formula	space group	system	method	remark	result	experiment
ordered Sc0.5Ga0.5N	R-3m	-	DFT-PBE	doubtful	m_h* (harmonic average over directions) 0.638 m₀	-
ordered Cd0.25Zn0.75O	P-43m	-	MS2	doubtful: the gap is so narrow that the bands may be inverted	m_h* (harmonic average over directions) 0.199 m₀	-
titanium orthosilicate (TiSiO4)	I-4	in the GeSiO4 lattice	DFT-r2SCAN	doubtful	m_h* (harmonic average over directions) 4.650 m₀	-
ordered CaTe0.75S0.25	Pm-3m	-	revPBE	-	m_h* (harmonic average over directions) 0.341 m₀	-
cubic cadmium(II) telluride	-	-	PW91	-	m_h* (harmonic average over directions) 0.147 m₀	hole mass 0.66 m_e (zincblende)
Ca4SO3	Pm-3m	-	DFT-PBEsol	-	m_h* (harmonic average over directions) 0.681 m₀; VRH shear modulus G 63.31 GPa; E_Hill 153.7 GPa; maximum zone-centre vibrational frequency of the computational cell 450.9 cm-1; Poisson's ratio (Voigt–Reuss–Hill average) 0.214; aggregate compressional wave velocity V_P 7.496 km/s	-
NaBiSe2	R-3m	-	PW91	doubtful	m_h* (harmonic average over directions) 0.698 m₀	-
BaBe2N2	I4/mcm	in the SrBe2N2 lattice	LAK	-	m_h* (harmonic average over directions) 1.347 m₀	-
matlockite-type BaFCl	P4/nmm	-	DFT-PBE	-	m_h* (harmonic average over directions) 1.658 m₀	-
MgTiSe3	R-3	-	DFT-PBE	-	m_h* (harmonic average over directions) 0.314 m₀; VRH shear modulus G 26.35 GPa; E_Hill 68.77 GPa; elastic constant C11 96.84 GPa; elastic constant C12 40.37 GPa	-
Ga3AlP4	P-43m	-	GLLB-SC	-	m_h* (harmonic average over directions) 0.279 m₀	-
lithium hydride (LiH)	Fm-3m	-	DFT-PBE	-	m_h* (harmonic average over directions) 0.422 m₀; VRH shear modulus G 43.29 GPa; E_Hill 93.17 GPa; elastic constant C11 84.75 GPa; elastic constant C12 12.55 GPa	shear modulus 36.5 GPa (polycrystal, 298 K, 7Li isotope, Voigt average of single-crystal constants, ultrasound), Young's modulus 79.3 GPa (polycrystal, 298 K, 7Li isotope, Voigt average of single-crystal constants, ultrasound), C11 63.6 GPa (single crystal, ultrasonic sound velocity), C12 15 GPa (single crystal, 298 K, natural Li isotopes, adiabatic)